DFT results

r2SCAN0 run on thallium bismuth telluride (R-3m, rhombohedral) finished: computed band gap Eg = 1.48 eV
r2SCAN0 run on rock-salt vanadium monoxide, structure from r2SCAN with a Hubbard U correction finished: computed band gap Eg = 4.64 eV
HSE run on Pb5(PO4)3Cl (P63/m) finished: computed band gap Eg = 4.65 eV
SCAN run on natrotantite (Na2O11Ta4) finished: computed band gap Eg = 3.97 eV; vs measured: band gap = 4.3 eV (powder)
G₀W₀@r2SCAN run on 2H-molybdenum diselenide (P6_3/mmc, hexagonal), structure from r2SCAN with the rVV10 vdW correction finished: computed band gap Eg = 1.28 eV; vs measured: band gap = 1.1 eV (n-type)
HSEsol run on tetragonal BiOBr (P4/nmm) finished: computed band gap Eg = 3.05 eV; vs measured: optical gap = 2.64 eV (tetragonal matlockite)
HSE06+D3 run on CsCl-type TlI (Pm-3m) finished: computed band gap Eg = 2.03 eV; vs measured: TlI (Cmcm): band gap = 2.79 eV
HSE run on B11Li6O22Rb5 (C2, monoclinic), with r2SCAN cell and atomic positions finished: computed band gap Eg = 6.09 eV
HISS run on tetragonal CsAuCl3 perovskite (I4/mmm), on the r2SCAN+rVV10 structure finished: computed band gap Eg = 1.25 eV
r2SCAN+D4 run on La4310 (Cmce, orthorhombic) finished: computed band gap Eg = 0.00 eV
G₀W₀@r2SCAN run on calomel (mercurous chloride), structure from r2SCAN with the rVV10 vdW correction finished: computed band gap Eg = 3.99 eV; vs measured: band gap = 3.5 eV
r2SCAN0 run on Li2In2GeSe6 (Cc) finished: computed band gap Eg = 3.15 eV; vs measured: band gap = 2.3 eV
r2SCAN's gap plus its shift to 300 K, by r2SCAN's harmonic phonons, and in part a learned potential's expansion of a structure that it relaxed and DFT didn't run on Sr-åkermanite (strontium magnesium disilicate), with r2SCAN cell and atomic positions finished: computed band gap Eg = 4.34 eV; vs measured: optical gap = 7.29 eV (powder, 10 K, host exciton peak in synchrotron VUV excitation spectrum)
QSGW run on orpiment (arsenic trisulfide), structure from r2SCAN with the rVV10 vdW correction finished: computed band gap Eg = 3.40 eV; vs measured: band gap = 2.5 eV (monoclinic)
HSE06, corrected for spin-orbit coupling run on α-Cs3Sb2Cl9 (P321) finished: computed band gap Eg = 2.78 eV; vs measured: optical gap = 2.86 eV (single crystal, 295 K, UV-vis absorption edge)
PBE+D3 run on wurtzite beryllium oxide finished: computed band gap Eg = 7.70 eV; vs measured: band gap = 10.6 eV